- aluminum nitride (space group F-43m): PBEsol0 calculated band gap 5.17 eV; vs experiment: band gap = 5.34 eV (zincblende)
- ordered PdTe<sub>0.5</sub>Se<sub>0.5</sub>S (space group Pc): HSEsol (remark: doubtful: the k-points may have missed a band edge, or a crossing of bands) calculated band gap 0.63 eV
- ordered Hf<sub>0.75</sub>Zr<sub>0.25</sub>N (space group Imm2), (100) slab, 6.2 Å film: r²SCAN calculated band gap 0.00 eV
- Nb<sub>2</sub>TaN<sub>3</sub>, thin (10-10)-oriented layer, about 7 Å thick ({11-20} on the underlying hexagonal axes), with As for the outermost N: HSEsol calculated band gap 0.00 eV
- PtSe2, sheet: GGA-PBE calculated band gap 1.43 eV
- 1T-PtSSe, 2D form, 4 layers: GGA-PBEsol calculated band gap 0.00 eV
- GeSb<sub>2</sub>STe<sub>3</sub> (space group R3m), 2D form, 1 layer: HSE06 calculated band gap 0.35 eV
- SnVSSe<sub>3</sub> (space group Cm): GGA-PBE calculated band gap 0.00 eV
- BiTl<sub>2</sub>SbSe<sub>4</sub> (space group C2/m), (010) slab, 10.5 Å film: HSE06 calculated band gap 0.20 eV
- ZrAs2 (space group Pnma), (001) surface, 18.2 Å film: LDA calculated band gap 0.00 eV
- ordered Al<sub>0.5</sub>Ga<sub>1.5</sub>O<sub>3</sub> (space group Cm): HSE06@PBE calculated band gap 4.48 eV; vs experiment: Al0.5Ga1.5O3 (alloy, monoclinic beta, C2/m): band gap = 5.15 eV (film, XPS energy loss onset)
- α-rhodium sesquioxide: PBEsol0 calculated band gap 3.19 eV; vs experiment: optical gap = 1.22 eV (corundum, 298 K, indirect, reflectance)
- ordered In<sub>0.5</sub>Ga<sub>0.5</sub>Se, 2D form: r²SCAN+D4 calculated band gap 2.24 eV
- alpha-NaFeO2-type HfSrN<sub>2</sub> (space group R-3m): PW91 calculated band gap 0.28 eV
- C40 tantalum digermanide, (0001) slab, 13.6 Å film: GGA-PBE calculated band gap 0.00 eV; vs experiment: bulk TaGe2 (C40, P6222): band gap = 0 eV (a metal, no gap)
- zirconium disilicide (space group Fddd), (001) slab, 8.9 Å film: GGA-PBE calculated band gap 0.00 eV; vs experiment: bulk ZrSi2 (Cmcm): band gap = 0 eV (metallic, no gap)
- AlGaN2 (space group P-4m2), (100) surface, 7.9 Å film: PBE0 calculated band gap 3.81 eV
- TeO3 (space group C2/m): LDA calculated band gap 1.92 eV; vs experiment: TeO3 (VF3-type rhombohedral (phase I, beta-TeO3), R-3c): band gap = 3.25 eV (powder)
- ordered SnS<sub>0.5</sub>Se<sub>1.5</sub> (space group Cm), 2D form, 1 layer: PBE+D3(BJ) calculated band gap 0.79 eV
- ordered W<sub>0.5</sub>Mo<sub>0.5</sub>Ge<sub>0.5</sub>Si<sub>1.5</sub> (space group Amm2): r²SCAN+rVV10 calculated band gap 0.00 eV
- Ge<sub>2</sub>Si<sub>2</sub>N<sub>4</sub>SO (space group Cm): WC calculated band gap 3.25 eV
- TiHfMgO<sub>5</sub> (space group C2/m), (001) slab, 10.1 Å film: GGA-PBEsol calculated band gap 1.86 eV
- AuYS2 (space group P3m1): GGA-PBE (remark: doubtful: the gap is so narrow that the bands may be crossed or inverted) calculated band gap 0.02 eV
- GaLi<sub>2</sub>PTe, thin (110)-oriented layer, about 10 Å thick (on the ordered crystal's own axes), with Na for the outermost Li: GGA-PBEsol calculated band gap 0.00 eV